DFT results

Q: What does PBEsol+DMFT give for the hafnium niobium oxide HfNb₃O₈ [R3̄m]?
A: The largest lasting moment of a d shell in the paramagnet is 0.683 μB and the largest instantaneous moment of a d shell is 1.536 μB.

Q: What does SCAN+rVV10 give for Ag substituting for Ca in CaCdC2O6 [R-3] (1 in 4)?
A: The net spin moment of the cell is 0.999 μB and the largest spin moment on one atom is 0.419 μB.

Q: What does GAM give for the intermetallic MnFeCoPd(110) surface [P4mm] (film 7.7 angstroms in thickness)?
A: The work function is 4.26 eV.

Task: estimate the DFT (LDA) result for V substituting for Ag (site 1 of 2) in Ag3PSe4 [Pmn21] (8.33% V).
Answer: calculated widest gap near the Fermi level 0.312 eV and calculated gap between filled and empty levels 0.312 eV

Task: estimate the mBEEF result for the (110) surface of LaSc2Al3 [P4/mmm] (4.9 Å film).
Answer: density of states within about 0.2 eV of the Fermi level 0.648 states/eV per atom

Task: estimate the DFT-PBEsol result for the hexagonal gadolinium(III) oxide(112̄0) surface [P3̄m1] (film 7.4 angstroms in thickness).
Answer: ionization potential 4.05 eV

Q: What does SevenNet-l3i5 (machine-learned potential) give for intermetallic V₃Cr₂Al [P4/mmm]?
A: The volume is 13.2 Å³ per atom.

Q: What does DFT-PBEsol give for the barium magnesium oxide BaMgO₂ [P3₁21]?
A: The elastic constant C44 is 41.56 GPa, the Poisson's ratio (Hill average) is 0.297, the longitudinal speed of sound in a polycrystal is 5.377 km/s, the transverse speed of sound in a polycrystal is 2.889 km/s and the elastic Debye temperature is 375.7 K.

Q: What does DFT-HSE06 give for a neutral N self-interstitial (Nᵢ) in magnesium zirconium nitride MgZr₃N [Cmcm] (supercell size: 30 atoms)?
A: The density of states within about 0.4 eV of the Fermi level is 0.433 states/eV per atom.

Task: estimate the HSE12s result for the zirconium platinum selenide Zr₂Pt₃Se₁₀ [P3̄m1].
Answer: density of states within about 0.4 eV of the Fermi level 0.089 states/eV per atom

Q: What does r2SCAN+SOC give for the hafnium digermanide(0001) surface [P6₂22] (film 11.6 angstroms in thickness)?
A: The work function is 3.84 eV.

Q: What does MS0 give for the (112̄0) surface of radium calcium arsenide RaCa₂As₂ [P3̄m1] (film 7.3 angstroms in thickness) (remark: doubtful: it includes the strain energy of another functional's geometry)?
A: The surface energy is 0.73 J/m².

Q: What does DFT-HSE06 give for a neutral vacancy on the Cs sublattice (V_Cs) in cesium potassium sulfide CsKS [P4/nmm] (supercell size: 24 atoms) (remark: doubtful: the result may have an error that comes from the set-up or the analysis)?
A: The calculated widest gap near the Fermi level is 3.259 eV.

Task: estimate the DFT-r2SCAN result for Ga₄SbAs₃ [Amm2].
Answer: density 5.075 g/cm³, mean distance to the nearest neighbour 2.476 Å, lattice constant a 4.097 Å, lattice constant b 9.877 Å, lattice constant c 10.11 Å and mean distance from As to its 4 nearest neighbours 2.483 Å

Task: estimate the r2SCAN+rVV10 result for a Zn-for-Sn substitution (Zn_Sn) in intermetallic TiCoSn [Pnma] (sublattice concentration 1/8) (remark: doubtful: the average over energy may be far from the value at the Fermi level itself, and can even change the other way).
Answer: density of states within about 0.4 eV of the Fermi level 0.543 states/eV per atom

Q: What does DFT-HSE06 give for the Ba₂InO₃F(100) surface [P4/nmm] (film 8.3 angstroms in thickness)?
A: The calculated band gap is 2.84 eV.
When bulk Ba2InO3F (P4/nmm) is measured, the band gap is 4.28 eV (powder, diffuse reflectance).

Q: What does DFT-HSE06 give for a Ge-for-Al substitution (Ge_Al) (site 6 of 10) in intermetallic AgAl₅ [P3m1] (sublattice concentration 1/40)?
A: The substitution energy is 0.53 eV.

Task: estimate the HSE03 result for neutral As on the Sn site (As_Sn) (site 3 of 3) in barium gold tin arsenide Ba₂Au₃Sn₄As [P4̄m2] (supercell size: 30 atoms).
Answer: density of states within about 0.4 eV of the Fermi level 0.347 states/eV per atom

Task: estimate the DFT-HSE06 result for a neutral Cu-on-Sc antisite (next to 3 Cu, 4 Ni and 1 Pd) in Sc4PdNi2Cu [R-3m] (32-atom cell, from the pure elements) (remark: doubtful: it includes the strain energy of another functional's geometry).
Answer: defect formation energy 1.16 eV

Q: What does GW (G0W0 from r2SCAN) give for the cadmium zinc selenide Cd₃ZnSe₄ [P4̄3m]?
A: The calculated widest gap near the Fermi level is 1.413 eV and the calculated gap between filled and empty levels is 1.413 eV.

Q: What does DFT-r2SCAN give for a two-dimensional crystal of molybdenum vanadium sulfide MoVS₄ [Cm] (N = 2 layers)?
A: The work function is 6.17 eV.

Task: estimate the DFT-r2SCAN result for a neutral Zn vacancy in Mg2ZnO3 [P-3m1] (24-atom cell).
Answer: mean outward shift of the defect site's first shell of neighbours 0.083 Å and largest shift of a host atom 0.099 Å

Task: estimate the WC result for an Au-for-Pt substitution (Au_Pt) (site 4 of 5) in intermetallic RuPt₁₂Pd₃ [P4/mmm] (sublattice concentration 1/24) (remark: doubtful: it includes the strain energy of another functional's geometry).
Answer: substitution energy 0.51 eV

Q: What does DFT (LDA) give for Cd₂Hg₂SSe₃ [P3m1] (remark: doubtful: it includes the strain energy of another functional's geometry)?
A: The energy of formation is -0.38 eV per atom.